formula, space group, case, functional, remark, result, observed
Rb2AgFeCl6, I4/m, element: Fe, PBEsol+U+V, -, average linear-response Hubbard U 5.60 eV; mean extended Hubbard parameter V for metal–ligand pairs (linear response) 0.38 eV; d-orbital contribution to the valence band maximum from PBEsol+U+V 39 %, -
orthorhombic barium bromide, "Pnma, #62", -, an optimally tuned hybrid with spin-orbit coupling, -, computed band gap Eg 6.69 eV, -
La3CuSiS7, "P6_3, #173", -, "HSE06, on the structure from r²SCANh, of the electrons alone, at long wavelengths", -, n (HSE06) 2.472; HSE06 birefringence 0.047, -
Ba2MnO4F2·H2O, "P-42_1m, #113", -, r²SCAN+U, the magnetic order is undecided, largest local moment 0.84 Bohr magnetons; net magnetization 0.00 T; energy by which FM order is favored over the best competing order -1 meV per magnetic atom, -
LaLu(BO3)2, "P2_1/m, #11", -, DFT (PBE), -, magnetic moment per atom 0.00 μB per atom, -
CuGaP2S6, "P-31c, #163", -, r²SCAN+rVV10, -, ΔEf -0.39 eV atom⁻¹, -
KBePdF5, "C2/c, #15", -, r2SCAN meta-GGA, -, ΔEf -2.61 eV atom⁻¹, -
NiMnSc2O6, "P2_1/c, #14", -, "a Pourbaix diagram (r²SCAN+U, with tabulated energies of ions and oxides)", -, "max. dissolved or volatilized atom fraction (O and H not counted, pH 0, E = 1.23 to 1.8 V) 100 %; V(O-containing solid products)/V(parent) at maximum ΔG_pbx over 1.23 to 1.8 V, pH 0 0.0; maximum Pourbaix decomposition energy at pH 0 from 1.23 to 1.8 V 0.31 eV atom⁻¹", -
MgNiP, "Pnma, #62", -, DFT (PBE), -, ΔEf -0.61 eV atom⁻¹, -
SrCeF6, Fm-3m, -, r2SCAN meta-GGA, -, magnetic moment per atom 0.00 μB per atom, -
LaSnF7, "Pmmn, #59", -, r2SCAN meta-GGA, -, magnetic moment per atom 0.00 μB per atom, -
KMnBr3, "I4/mcm, #140", -, r²SCAN+U+rVV10, -, magnetic moment per atom 0.00 μB per atom, -
Lu3GaO6, "R-3, #148", -, HSE06 hybrid DFT, -, average volume per atom 12.8 Å3/atom, -
U2Mo3Ge4, "P2_1/c, #14", -, r2SCAN meta-GGA, -, ΔEf -0.33 eV atom⁻¹, -
Cs2NaGdCl6 (cesium sodium gadolinium chloride), "Fm-3m, #225", -, r2SCAN meta-GGA, the magnetic order is undecided, magnetic moment per atom 0.70 μB per atom, -
Na4MnFeO6, "C2, #5", -, r²SCAN+U, -, largest local moment 3.41 Bohr magnetons; net magnetization 0.00 T; energy by which FM order is favored over the best competing order -21 meV per magnetic atom, -
CaSiB2O6, "P1, #1", -, HSE06 hybrid DFT, -, magnetic moment per atom 0.00 μB per atom, -
K2Se3 (potassium triselenide), "Cmc2_1, #36", -, DFT (PBE), -, crystallographic density Dx 3.28 g/cm3; decomposition energy (negative if stable) -19 meV atom⁻¹; atomization energy per atom 2.73 eV atom⁻¹, "density = 3.31 g/cm³ (directly measured, not X-ray density)"
Mg3Fe3O8, "R-3m, #166", -, r²SCAN+U, -, crystallographic density Dx 4.19 g/cm3; decomposition energy (negative if stable) 52 meV atom⁻¹; DOS at the Fermi level 0.18 per eV per atom, -
LuRuO4, Pca21, -, r2SCAN meta-GGA, -, magnetic moment per atom 0.00 μB per atom, -
beta-Ag2Te, P21/c, -, r²SCAN+rVV10, -, crystallographic density Dx 8.45 g/cm3; decomposition energy (negative if stable) -46 meV atom⁻¹; atomization energy per atom 3.03 eV atom⁻¹; DOS at the Fermi level 0.01 per eV per atom, "density = 8.4 g/cm³ (hessite), cohesive energy = 2.82 eV per atom (heats of formation)"
LiBeH3, R-3c, -, r2SCAN meta-GGA, -, magnetic moment per atom 0.00 μB per atom, -
KLuF4 (potassium lutetium tetrafluoride), "P4/mmm, #123", -, HSE06 hybrid DFT, -, "computed smallest direct band-gap energy Eg,dir 8.79 eV", -
LiAlS2, Pna21, -, r2SCAN meta-GGA, -, bulk modulus B 48 GPa, -